DFT results

orthorhombic ordered Sc<sub>0.2</sub>In<sub>0.6</sub>Al<sub>0.2</sub>N (space group Imm2), +2% (001) biaxial strain | HSE06 | calculated smallest direct gap: 1.614 eV | energy relative to the unstrained cell: 4.950 meV/atom | mean in-plane stress, positive in tension: 2.728 GPa
monoclinic Bi<sub>2</sub>YS<sub>4</sub>Cl (space group C2/m) | PET-OMAD-S (machine-learned potential) (remark: without LO-TO splitting) | top optical phonon: 302 cm⁻¹
rhombohedral C<sub>6</sub>H<sub>18</sub>Cr<sub>2</sub>N<sub>12</sub> (space group R-3), +0.8% [1-100] uniaxial strain | r2SCAN0 | net moment: 0.16 μB per atom
trigonal ordered CdS<sub>0.25</sub>Te<sub>0.75</sub> (space group P3m1) | SevenNet-0 (machine-learned potential) | energy of formation: -0.50 eV per atom
tetragonal Li<sub>2</sub>SrNb<sub>2</sub>O<sub>7</sub> (space group I4/mmm), +1% (001) biaxial strain | HSE06 | strain normal to the (001) plane: -1.335 %
orthorhombic Ni<sub>5</sub>IrGe<sub>3</sub> (space group Amm2) | r2SCAN | elastic Debye temperature: 379.9 K
trigonal NaHg<sub>2</sub>LaP<sub>2</sub> (space group P-3m1) | HSE06 | density of states within about 0.2 eV of the Fermi level: 0.255 states/eV per atom
W4Cr3ReSn4 (space group Amm2) | PET-OMat-S (machine-learned potential) (remark: without LO-TO splitting) | top optical phonon: 279 cm⁻¹
orthorhombic SnCl<sub>3</sub>Br (space group Pmn2<sub>1</sub>), 0.5 GPa | TASK | calculated band gap: 4.30 eV
WMoCr2C2 (space group Pm) | SevenNet-l3i5 (machine-learned potential) | volume: 11.4 Å³ per atom
GdScGa (space group I4/mmm), on the lattice of GdScSi | PBEsol | mean distance to the nearest neighbour: 2.914 Å | mean distance from the Ga site to its 9 nearest neighbours: 2.962 Å
cubic triiron aluminide (Fe<sub>3</sub>Al) (space group Fm-3m), +0.75% [110] uniaxial strain | HSEsol | calculated band gap: 0.00 eV [observed: unstrained Fe3Al (Fm-3m): band gap 0 eV (metallic, no gap)]
monoclinic Co<sub>4</sub>Ru<sub>3</sub>Al (space group Cm) | LDA (VWN) | net moment: 0.53 μB per atom
trigonal Hf<sub>4</sub>SnS<sub>4</sub>Se<sub>6</sub> (space group P3m1), +3% [1-100] uniaxial strain | r2SCAN+rVV10 | energy relative to the unstrained cell: 8.194 meV/atom | uniaxial stress, positive in tension: 3.637 GPa
chalcopyrite cadmium silicon arsenide (space group I-42d) | HSE06 | onset of strong absorption (10 per μm): 2.466 eV | reflectance at 589 nm: 34.88 % | refractive index at 589 nm: 3.876 | extinction coefficient at 589 nm: 0.172 | refractive index at 193 nm: 1.671 | extinction coefficient at 193 nm: 2.555
CuAl2-type iron distannide, -2.4% (001) biaxial strain | PBEsol+SOC | net moment: 0.43 μB per atom
rhombohedral potassium niobate (space group R3m) | PET-OMAD-S (machine-learned potential) | volume: 12.9 Å³ per atom [observed: KNbO3 (P4mm): volume 12.98 Å³/atom (diffraction)]
monoclinic Cd<sub>5</sub>Hg<sub>2</sub>STe<sub>6</sub> (space group Cm) | B3LYP | calculated smallest direct gap: 1.129 eV
tetragonal SrRh<sub>4</sub>P<sub>3</sub> (space group P4/mmm) | PET-OMat-S (machine-learned potential) | energy of formation: -0.89 eV per atom
tetragonal BaLaFe<sub>2</sub>O<sub>5</sub> (space group P4/mmm), AFM, alternating (001) planes | PBEsol | net moment: 0.06 μB per atom
orthorhombic La<sub>2</sub>CuN<sub>3</sub> (space group Immm) | HSE06 | net moment: 0.05 μB per atom
tetragonal Al<sub>3</sub>PAs<sub>2</sub> (space group I-4m2) | PET-OMat-S (machine-learned potential) (remark: without LO-TO splitting) | top optical phonon: 419 cm⁻¹
PbSnTe2 (space group P4/mmm) | PBEsol | elastic constant C44: 15.55 GPa | Poisson's ratio (Hill average): 0.242 | longitudinal speed of sound in a polycrystal: 3.359 km/s | transverse speed of sound in a polycrystal: 1.959 km/s | elastic Debye temperature: 203.2 K [observed: Pb0.50Sn0.50Te (alloy, NaCl type, Fm-3m): Debye temperature 181.7 K (6.8e+19 carriers per cm³, from elastic constants)]
BeCdSi2As4 (space group I-4) | MACE-MPA-0 (machine-learned potential) (remark: without LO-TO splitting) | top optical phonon: 439 cm⁻¹
KGaS2 (space group C2) | mBEEF | mean electron mass: 0.39 electron masses
rhombohedral Sr<sub>2</sub>AuO<sub>2</sub>I (space group R-3m), in the unit cell of Ba<sub>2</sub>AuO<sub>2</sub>I | AM05 | calculated band gap: 2.53 eV
BaLaFeSnO6 (space group Pc), on the lattice of SrLaFeSnO6 | r2SCAN+rVV10 | largest spin moment on one atom: 4.028 μB
Sr2UCu2S5 (space group C2/m) | r2SCAN | volume: 21.8 Å³ per atom
CaCuFeGe2 (space group I-4m2) | HSE06 (remark: not the ground state) | density of states within about 0.2 eV of the Fermi level: 0.198 states/eV per atom | spin polarisation near the Fermi level: 30.86 % | largest spin moment on one atom: 3.024 μB
TiGeO4 (space group I-4), on the lattice of SiGeO4 | r2SCAN | shear modulus (Hill average): 7.04 GPa | Young's modulus (Hill average): 19.33 GPa | elastic constant C11: 42.27 GPa | elastic constant C12: 8.05 GPa | elastic constant C13: 24.57 GPa
monoclinic CaK<sub>2</sub>I<sub>4</sub> (space group C2/m) | PET-MAD-S 1.6 (machine-learned potential) | volume: 42.2 Å³ per atom
Cu2MnSnS4 (space group Fmm2) | PBEsol | shear modulus (Hill average): 23.37 GPa | Young's modulus (Hill average): 63.62 GPa | largest spin moment on one atom: 3.959 μB | Poisson's ratio (Hill average): 0.361 | longitudinal speed of sound in a polycrystal: 4.864 km/s | transverse speed of sound in a polycrystal: 2.268 km/s [observed: Cu2MnSnS4 (I-42m): ordered moment 4.28 μB (single crystal, for Mn, 2 K, single-crystal neutron diffraction)]